Simulation summary

We ran EAM (force field) on Ta₂CoAl₃ (R3̄m) (at 7.5 GPa) (remark: doubtful: it relaxed to a cell whose proportions differ from the given one's by over 8%) and found that its mean atomic volume is 15 Å^3/atom. When Ta₄NiCo (I422) is calculated with LDA, the mean atomic volume is 15 Å^3/atom. We ran BEEF-vdW on Ir₄Mg₄AlB (C2/m) and found that its mean atomic volume is 16 Å^3/atom. We ran HSE06+D3(BJ) on YAt₃ (Cmcm) and found that its mean atomic volume is 37 Å^3/atom. When Mo4W (P-1) is calculated with r2SCAN, the mean atomic volume is 16 Å^3/atom. We ran HSE06 on rhombohedral BiFeO3 (R3c) and found that its mean atomic volume is 13 Å^3/atom. Measurements on it find a volume of 12.40 Å³/atom (10 K, diffraction). We ran HSE06 on NbTaAl₁₀ (P312) and found that its mean atomic volume is 16 Å^3/atom. When TiNb₅ (Cmmm) (at 2.5 GPa) is calculated with PBEsol, the mean atomic volume is 17 Å^3/atom.